Calculated properties

In2Ga3AlAsP5 in P1 by PET-MAD-S 1.6+D3(BJ) (machine-learned potential) -> cell volume per atom 22.1 Å3/atom
Al4Ga2P2Sb3As in P1 by r2SCAN -> cell volume per atom 24.9 Å3/atom
Al6P2Sb3As in Cm by PBE -> cell volume per atom 25.6 Å3/atom
Cs2MoTlF6 in Fm-3m by PET-OMat-S (machine-learned potential) -> cell volume per atom 22.1 Å3/atom [lab value: volume 20.72 Å³/atom (diffraction)]
Co2Fe3 in Fmmm by PET-OMat-S (machine-learned potential) -> cell volume per atom 11.4 Å3/atom
Be4Te3Se in P-43m by PBEsol -> cell volume per atom 20.8 Å3/atom
Tl9SbAs2S9 in P3m1 by PBE -> cell volume per atom 29.7 Å3/atom
Sn4Ge3C in P-43m by PET-OMAD-S (machine-learned potential) -> cell volume per atom 24.9 Å3/atom